DFT results

Cu2AlGaS4 in P-3m1 by DFT (PBE) → mean atomic volume 19.4 Å^3/atom
LuTaO4 in P-4m2, at 10 GPa by DFT (PBE) → mean atomic volume 10.9 Å^3/atom [observed: LuTaO4 (P2/c) at ambient pressure: volume = 11.92 Å³/atom (diffraction)]
B2 CoFe by AM05 → mean atomic volume 11.0 Å^3/atom [observed: volume = 11.66 Å³/atom (diffraction)]
TiCoNiAl in P4mm by DFT (PBEsol) → mean atomic volume 12.3 Å^3/atom
Tl2TiF6 in P-3m1 by DFT (PBE) → mean atomic volume 17.5 Å^3/atom
rock-salt InN in Fm-3m by DFT-LDA → mean atomic volume 12.2 Å^3/atom [observed: InN (P63mc): volume = 15.39 Å³/atom (diffraction)]
Pb4S3Se in R-3m by PET-OMAD-S (machine-learned potential) → mean atomic volume 26.4 Å^3/atom
Mo2SSe3 in P3m1 by GFN1-xTB (tight binding) (remark: doubtful: it relaxed to a cell whose proportions differ from the given one's by over 8%) → mean atomic volume 19.6 Å^3/atom
rock-salt RbCl, at 1.5 GPa by PET-OMat-S (machine-learned potential) → mean atomic volume 34.5 Å^3/atom [observed: RbCl (Fm-3m) at ambient pressure: volume = 35.63 Å³/atom (diffraction)]
Ir3Cu5 in Cmm2 by PET-OMat-S (machine-learned potential) → mean atomic volume 13.1 Å^3/atom
Ni5Au2 in C2/m, -1% biaxial strain in the (001) plane by DFT (PBE) → mean atomic volume 12.8 Å^3/atom
Mg2AsF in R3m by PET-MAD-S 1.6 (machine-learned potential) → mean atomic volume 18.4 Å^3/atom
WMo in R-3m by DFT (PBE) → mean atomic volume 16.4 Å^3/atom
AuBiNb2O6 in Pmm2 by DFT (PBE) → mean atomic volume 14.0 Å^3/atom
NaOH in Pbcm by MACE-MPA-0+D3(BJ) (machine-learned potential) (remark: doubtful: it relaxed to a cell whose proportions differ from the given one's by over 8%) → mean atomic volume 9.9 Å^3/atom [observed: NaOH (P21/m): volume = 10.98 Å³/atom (diffraction)]
InGaSe2 in P-3m1 by r²SCAN+rVV10 → mean atomic volume 27.0 Å^3/atom